[PET-OMAD-S (machine-learned potential)] V3MoW [Cmcm]: V/N = 13.9 A^3/atom
[PET-MAD-S 1.6 (machine-learned potential)] In5GaSb6 [P-4m2]: V/N = 33.9 A^3/atom
[vdW-DF3-opt2] CaAuCu4 [F-43m]: V/N = 14.7 A^3/atom
[r2SCAN meta-GGA] La3MnSb [P4mm]: V/N = 28.6 A^3/atom
[rMS-RPBEl] InLuZn [P-62m]: V/N = 21.2 A^3/atom
[HSE06 hybrid DFT] Nb3Al2 [P4/mbm]: V/N = 16.9 A^3/atom
[HISS] NbCrC2 [P4/mmm]: V/N = 10.3 A^3/atom
[r2SCAN meta-GGA] IrRh2Al3 [Cmmm]: V/N = 13.3 A^3/atom
[r2SCAN meta-GGA] RuPb [Pm-3m]: V/N = 18.1 A^3/atom
[r²SCAN-L] BaSrTi2N4 [I-4]: V/N = 16.3 A^3/atom
[HISS] wurtzite ZnO [P63mc], +2% uniaxial strain along [11-20]: V/N = 11.8 A^3/atom; vs experiment: unstrained ZnO (P63mc): volume = 11.90 Å³/atom (293 K, diffraction)
[DFT (PBEsol)] HfTiIn [P4/nmm]: V/N = 20.7 A^3/atom
[SevenNet-0 (machine-learned potential)] La2YScO6 [P1]: V/N = 15.9 A^3/atom
[DFT-LDA] scandium monoselenide [P-6m2]: V/N = 19.3 A^3/atom; vs experiment: ScSe (Fm-3m): volume = 20.09 Å³/atom (diffraction)
[vdW-DF2] MoAl [Fd-3m]: V/N = 15.8 A^3/atom
[HSE06 hybrid DFT] Ti4RhPd [P4/mmm]: V/N = 15.5 A^3/atom
[DFT-LDA] Ba3Y [P-6m2]: V/N = 43.5 A^3/atom
[r2SCAN meta-GGA] CaRhO6Br [P312]: V/N = 12.3 A^3/atom
[HSE06 hybrid DFT] BaMgAsH [P4/nmm]: V/N = 23.1 A^3/atom
[PET-OMat-S (machine-learned potential)] NaGeN [P63mc]: V/N = 14.7 A^3/atom
[DFT (PBEsol)] Mg3ZnTi2O8 [R-3m]: V/N = 10.5 A^3/atom
[PET-OMat-S (machine-learned potential)] GeS2 [I-42d], at 6 GPa: V/N = 20.4 A^3/atom; vs experiment: GeS2 (I-42d) at ambient pressure: volume = 22.88 Å³/atom (diffraction)
[SCAN+rVV10] WPtCu [P-6m2]: V/N = 13.7 A^3/atom
[PBEsol+U] Sr2BiTaO6 [Fm-3m]: V/N = 15.3 A^3/atom